DFT results

PET-MAD-S 1.6 (machine-learned potential) predicts that La₃AuGa₂ (No. 123) (remark: without LO-TO splitting) has a highest Γ-point phonon frequency of 130 1/cm. DFT-HSE06 predicts that a (101)-oriented surface of Pt₂Ni₃ (No. 139) (7.9 Å film) (remark: doubtful: it includes the strain energy of another functional's geometry) has a surface energy σ of 1.86 J m⁻². PET-MAD-S 1.6+D3(BJ) (machine-learned potential) gives Mg₂ZnS₂Se (No. 36) a Voigt–Reuss–Hill shear modulus of 22.10 GPa, a Hill Young's modulus EH of 59.22 GPa, a polycrystalline Poisson's ratio ν (Hill average) of 0.340, a vL (polycrystal) of 5.355 km/s, a vt (polycrystal) of 2.638 km/s and a Debye temperature derived from elastic moduli of 312.8 K. DFT-HSE06 predicts that the (010) surface of PdSe2 (Pa-3) (12.0 Å film) has an electron work function of 4.82 eV. In experiments on PdSe2 (puckered pentagonal layered, Pbca), the work function is 4.88 eV (film, 20 layers, Kelvin probe force microscopy). DFT-PBEsol predicts that Nb_In in epsilon-indium(III) sulfide (1 in 12) (remark: doubtful: the moment doesn't fit the electron count, so bands are partly filled on this k-mesh) has a net spin magnetic moment per cell of 0.875 μB and a maximum local spin moment of 0.430 μB. r²SCAN+SOC gives a neutral Au vacancy (site 3 of 3) in La2Au4InGa3 (P-4m2) (30-atom cell, from the pure elements) (remark: doubtful: it includes the strain energy of another functional's geometry) a defect formation energy of 1.68 eV. DFT-r2SCAN predicts that a (11-20)-oriented surface of SrMgGa₄ (No. 191) (9.1 Å film) (remark: doubtful) has a density of states N(E) averaged over approximately EF ± 0.2 eV of 0.410 states/eV per atom. MACE-MPA-0 (machine-learned potential) gives a (110)-oriented surface of rock-salt tin monoselenide (14.7 Å film) a surface energy σ of 0.26 J m⁻². DFT-r2SCAN predicts that Sr₃In₂Sn₂ (No. 71) has a density of states N(E) averaged over approximately EF ± 0.2 eV of 0.280 states/eV per atom. r²SCAN+D3(BJ)-ATM gives a 2D sheet of Sn₅S₈Se₂ (No. 12) (2 layers) a calculated minimum direct band gap of 1.335 eV. HSE03 predicts that N_O (next to 2 Mg and 2 V) in MgV₂O₄ (No. 74) (1 in 16) has a density of states N(E) averaged over approximately EF ± 0.4 eV of 0.000 states/eV per atom, a net spin magnetic moment per cell of 15 μB and a maximum local spin moment of 1.692 μB. PBEsol+DMFT gives Ru substituting for V in α-Cu3V2O8 (P-1) (1 in 4) a largest long-lived d-shell local moment in the paramagnetic state of 0.881 μB and a maximum equal-time d-shell moment of 1.526 μB. DFT-HSE06 predicts that a (10-11)-oriented surface of Pd₆Ga₈Al (No. 148) (11.7 Å film) has a density of states N(E) averaged over approximately EF ± 0.2 eV of 0.267 states/eV per atom. HSEsol predicts that CaLaNi₄Ge₂ (No. 187) has a calculated band gap of 0.00 eV. DFT-r2SCAN predicts that a neutral In-on-Sc antisite (site 2 of 2) in Sc2InAl2N5 (Imm2) (50-atom cell, from the pure elements) has a defect formation energy of 4.95 eV. DFT-PBEsol predicts that Ca substituting for Sr (site 2 of 2) in Sr3Fe2CoO9 (P-3m1) (1 in 9) has a density of states N(E) averaged over approximately EF ± 0.4 eV of 0.317 states/eV per atom, a spin polarization near EF of -52.75 %, a net spin magnetic moment per cell of 27.49 μB and a maximum local spin moment of 2.521 μB. DFT-r2SCAN predicts that a (100)-oriented surface of Tl₂HgGeTe₄ (No. 121) (12.5 Å film) has an electron affinity χ of 4.58 eV. DFT-HSE06 gives μ-Ta₇Ni₆ a density of states N(E) averaged over approximately EF ± 0.4 eV of 0.672 states/eV per atom. HSE12s+SOC predicts that the (100) surface of Cu2HfS3 (P21/m) (18.1 Å film) has a calculated minimum direct band gap of 1.570 eV. r²SCAN+SOC predicts that neutral Va_Ge (site 2 of 2) in Sr₂AuGe₃ (No. 69) (24-atom cell, from the pure elements) (remark: doubtful: it includes the strain energy of another functional's geometry) has a defect formation energy of 1.57 eV. DFT-r2SCAN gives F_O (3-fold site) in MgRh₂BiO₆ (No. 146) (1 in 24) a cell length a of 5.417 Å, a lattice parameter c of 13.60 Å, an average bond length at the dopant site (3 nearest neighbors) of 2.141 Å and a per-atom volume change ΔV/V0 of 0.898 %. optB88-vdW predicts that CoV₂S₄ (No. 12) has a density of states N(E) averaged over approximately EF ± 0.4 eV of 0.642 states/eV per atom. DFT-HSE06 predicts that Ba_Cs in CsTlIn₂I₄ (No. 10) (1 in 4) has a ΔE_sub of -0.04 eV. rev-vdW-DF2 gives a (11-20) film of Zr3O (about 11 Å thick) a density of states N(E) averaged over approximately EF ± 0.2 eV of 0.880 states/eV per atom. DFT (LDA) predicts that a (100)-oriented surface of BeZnSn₂As₄ (No. 121) (8.7 Å film) (remark: doubtful: it includes the strain energy of another functional's geometry) has a surface energy σ of 1.07 J m⁻². DFT-PBEsol predicts that a (010)-oriented surface of CdSiN₂ (No. 33) (10.0 Å film) has an E_vac − E_VBM of 5.73 eV. DFT (LDA) gives neutral Cᵢ in Sc₃Ga (No. 221) (32-atom cell) a density of states N(E) averaged over approximately EF ± 0.4 eV of 1.199 states/eV per atom. SG4 predicts that Li_Ga (5-fold site) in SrPtGa₃ (No. 15) (1 in 18) has a density of states N(E) averaged over approximately EF ± 0.4 eV of 0.372 states/eV per atom. PET-MAD-S 1.6 (machine-learned potential) gives neutral Va_Hf in HfZrCGe (No. 187) (32-atom cell, from the pure elements) a defect formation energy of 4.62 eV. DFT-r2SCAN gives IrSn₄ (No. 125) a formation energy of -0.14 eV/atom. EAM (force field) predicts that PtAg3 (P-6m2) has a bulk modulus B of 135 GPa. HISS predicts that Ge_Ga in Y₂IrGa₃ (No. 194) (1 in 18) has a density of states N(E) averaged over approximately EF ± 0.4 eV of 0.367 states/eV per atom.